La2Ru5B4 (Fmmm): calculated and measured properties

### Debye temperature
| source | value | notes |
|---|---|---|
| r2SCAN meta-GGA | 391 K | calculated |
| expt. | 369 K | Sr2Rh5B4-type orthorhombic, ceramic, calorimetric, heat capacity |